Simulation summary

HfPtSe₄ [P3̄m1, No. 164], La on the Pt site (LaPt), 1-in-4 replacement by r2SCAN+D3(BJ) → cell parameter a 3.744 Å, c-axis lattice parameter 12.27 Å, average distance from the dopant site to its 6 nearest neighbors 2.907 Å, volumetric strain based on volume per atom 6.074 %
PdNi₄ [R3̄m, No. 166] by MACE-MPA-0 (machine-learned potential) → atomic volume 12 Å^3/atom
Pt₂Si (diplatinum silicide) [Fmmm, No. 69], Fe on the Pt site (FePt), 1-in-16 doping, with +1.2% equibiaxial strain parallel to (110) by GGA-PBEsol → substitution energy 1.2 eV
ZrO₂ (zirconia), (010) thin film, ~8 Å thick, outermost Zr replaced by Hf by HSE06@PBE → theoretical direct gap E_g,dir 3.494 eV
monoclinic hafnium oxide [P2₁/c, No. 14], (0 1 0)-oriented surface, film thickness 7.7 Å by LDA → valence band maximum below the vacuum level 3.9 eV
ZrTeSe, nanosheet by RPBE → workfunction 4.8 eV
CsCl-type LuAu by GGA-PBE → atomic volume 22 Å^3/atom [expt.: volume = 21.35 Å³/atom (diffraction)]
MgScGe₂ [Amm2, No. 38] by WC → D(E) averaged from about 0.2 eV below to about 0.2 eV above E_F 0.455 states/eV per atom, average Fermi velocity 4.342 10⁵ m/s
SrSnS₃ [Pnma, No. 62], In on the Sn site (InSn), doped with 25% indium by GGA-PBEsol (remark: doubtful) → cell spin magnetic moment 0.467 μ_B, largest local magnetic moment (spin contribution) 0.112 μ_B
Ca₃Hg₂, (100) thin film, ~8 Å thick, outermost Hg replaced by Ag by GGA-PBEsol → theoretical E_g 0.0 eV
alpha-cristobalite silica [P4₃2₁2, No. 96], (0 0 1)-oriented surface, film thickness 8.8 Å by GGA-PBEsol → surface energy 2.0 J/m2 [expt.: SiO2 (phase not stated): mean surface energy = 0.307 J/m² (silica)]
HfZrCN [P4/mmm, No. 123], (1 1 0)-oriented surface, film thickness 4.6 Å by GGA-PBEsol → workfunction 2.7 eV
corundum-type indium oxide, (0001)-oriented surface, film thickness 9.6 Å by HSE06@PBE → CBM depth below vacuum 4.6 eV [expt.: In2O3 (Ia-3): electron affinity = 4.5 eV]
SnGeSeTe [R3m], (11-20) surface, 8.5 Å film by HSE → valence band maximum below the vacuum level 5.0 eV
HfZr2GeO8 [Pm], Ga substituting for Zr (site 1 of 2), 1 in 4 by GGA-PBEsol → cell parameter a 6.250 Å, lattice constant b 3.878 Å, c-axis lattice parameter 9.285 Å, average distance from the dopant site to its 5 nearest neighbors 1.934 Å, volumetric strain based on volume per atom -3.170 %
HfZrNbN₃ [P3m1, No. 156], (112̄0)-oriented surface, film thickness 4.8 Å by r²SCAN (remark: doubtful: it includes the strain energy of another functional's geometry) → surface energy 2.7 J/m2
NaLiCoAlO₄ [Cm, No. 8] by GGA-PBE → enthalpy of mixing ΔH_mix from the C2/m end members Na₂CoAlO₄ and Li₂CoAlO₄ 23.45 meV/atom
CuCrO₂ (cuprous chromite) [C2/m, No. 12], Sc on the Cr site (ScCr), 1-in-8 replacement by PBE+U → cell spin magnetic moment 3 μ_B, largest local magnetic moment (spin contribution) 2.793 μ_B
cubic perovskite strontium stannate by revPBE → atomic volume 14 Å^3/atom [expt.: SrSnO3 (Pnma): volume = 13.07 Å³/atom (diffraction)]
zinc-blende CuCl [F-43m] by PET-OMAD-S (machine-learned potential) → atomic volume 18 Å^3/atom [expt.: volume = 19.90 Å³/atom (diffraction)]
MgCoO₂ [Pmn2₁, No. 31], (1 0 0)-oriented surface, film thickness 6.6 Å by PBE0 (remark: not the ground state) → valence band maximum below the vacuum level 6.0 eV
beta-silver telluride [P2₁/c, No. 14], (0 0 1)-oriented surface, film thickness 15.2 Å by HSE → theoretical E_g 0.3 eV [expt.: Ag2Te (P21/c): band gap = 0.03 eV (p-type sample, from transport analysis assuming acoustic phonon scattering (r = 0))]
NbMoSe₄ [Cm, No. 8], neutral antisite Se on the Mo sublattice (SeMo), pure-element reservoirs, 36-atom supercell by PBE+D3(BJ) → E_form 3.4 eV
β-strontium disilicide [I4₁/amd, No. 141] by GGA-PBEsol → cell parameter a 4.385 Å, c-axis lattice parameter 13.73 Å, crystal density 3.616 g cm⁻³, average distance from each atom to its closest neighbor 2.599 Å, shortest interatomic distance 2.319 Å [expt.: a = 4.438, c = 13.83 Å, density = 3.51 g/cm³ (α-ThSi2 type, high-pressure high-temperature synthesised form, X-ray diffraction)]